Simulation summary

When VCoAg₂O₄ (space group P2/c) is calculated with DFT-r2SCAN, the magnetization M is 0.50 μB per atom.
We ran DFT-HSE06 on As₂FeAlSe₆ (space group R3m) and found that its magnetization M is 0.32 μB per atom.
When PbFe₂SrO₆ (space group P4/mmm) is calculated with DFT (LDA), the magnetization M is 0.65 μB per atom.
When ZnMnSe₂ (space group R3m) is calculated with DFT-PBEsol (remark: not the ground state), the magnetization M is 1.25 μB per atom.
We ran DFT-PBEsol on Heusler MnNi₂Ge (space group Fm3̄m) (at a pressure of 3 GPa) and found that its magnetization M is 0.95 μB per atom.
We ran revPBE on Mn₂PCl (space group P3m1) (magnetic moments reversed on every other (112̄0) plane) and found that its magnetization M is 0.00 μB per atom.
We ran DFT (LDA) on CoYSrO₄ (space group Cmmm) (Amm2 ordering, 67% unlike pairs) and found that its magnetization M is 0.08 μB per atom.
When MoPF (space group P6̄m2) is calculated with rev-vdW-DF2, the magnetization M is 0.12 μB per atom.
When Mn₂AsCl (space group P3m1) is calculated with AM05 (remark: not the ground state), the magnetization M is 2.26 μB per atom.
When Ru₂PtMn₃Sb₃ (space group P3m1) is calculated with DFT-PBEsol, the magnetization M is 0.99 μB per atom.
When B2 CoFe (space group Pm-3m) (at 6 GPa) is calculated with DFT (LDA), the magnetization M is 2.11 μB per atom. Experiment gives CoFe (CuZn type, Pm-3m) at ambient pressure a saturation moment per atom of 2.35 μB (0 K, ordered state).
When Bi₄Co₃Lu₃ (space group I4̄3d) is calculated with DFT-PBE, the magnetization M is 0.20 μB per atom.
We ran DFT-PBEsol on WRuCN (space group Pmm2) and found that its magnetization M is 0.07 μB per atom.
When V₅Cs₂O₁₃ (space group I4mm) is calculated with PBE+U, the magnetization M is 0.05 μB per atom.
When Pt₂Fe₅Cu (space group Cmmm) is calculated with WC, the magnetization M is 1.86 μB per atom.
When Sr2TiMnO6 (space group P4/mmm) (+3% shear strain between [110] and [001]) is calculated with DFT (LDA) (remark: not the ground state), the magnetization M is 0.30 μB per atom.
We ran rSCAN on Ru₂SrBaO₆ (space group Fm3̄m) and found that its magnetization M is 0.41 μB per atom.
When ilmenite-type SnMnO3 (space group R-3) is calculated with PBE+U (remark: not the ground state), the magnetization M is 1.00 μB per atom.
We ran DFT-PBEsol on TiSrI₂ (space group P3̄m1) (in the unit cell of SrZrI₂) and found that its magnetization M is 0.09 μB per atom.
We ran WC on BiNiY (space group F4̄3m) (in the unit cell of YPtBi) and found that its magnetization M is 0.00 μB per atom.
We ran WC on NiAs-type CrTe (space group P6₃/mmc) (biaxially strained by +2% in the (0001) plane) (remark: not the ground state) and found that its magnetization M is 0.00 μB per atom. Measurements on unstrained CrTe (P63/mmc) find a saturation moment per atom of 1.25 μB.
We ran DFT (LDA) on Rh₃GdB (space group Pm3̄m) and found that its magnetization M is 1.38 μB per atom. Experiment gives Rh3GdB (Pm-3m) a saturation moment per atom of 1.374 μB (cubic perovskite, ceramic, 2 K, isothermal magnetisation).
We ran PBE+U on Cr₂Bi₂BaO₇ (space group C2) and found that its magnetization M is 0.00 μB per atom.
When NiFeB (space group Ima2) (under uniaxial strain of -1.2% in the [010] direction) is calculated with DFT-PBEsol, the magnetization M is 0.67 μB per atom.
We ran DFT-r2SCAN on MoReTe4 (space group P-6m2) and found that its magnetization M is 0.16 μB per atom.
When Pb₂Pt₂YGd (space group R3m) is calculated with DFT-HSE06, the magnetization M is 1.30 μB per atom.
We ran DFT-PBE on Tl₂PrLi (space group R3̄m) ((101̄0)-plane biaxial strain: -3.6%, cell clamped out of plane) and found that its magnetization M is 0.00 μB per atom.
When MnRuCa₃O₇ (space group I4mm) is calculated with DFT-r2SCAN, the magnetization M is 0.39 μB per atom.
When Co₂CdMgO₄ (space group Pm) is calculated with DFT-r2SCAN (remark: not the ground state), the magnetization M is 0.75 μB per atom.
When Mn7Co (space group Cmmm) is calculated with DFT-PBEsol, the magnetization M is 1.17 μB per atom.
When a sheet of MnCuSSe is calculated with WC (remark: not the ground state), the magnetization M is 1.00 μB per atom.
We ran DFT-r2SCAN on VMo₂WS₈ (space group P3m1) (biaxially strained by +3% in the (0001) plane) and found that its magnetization M is 0.08 μB per atom.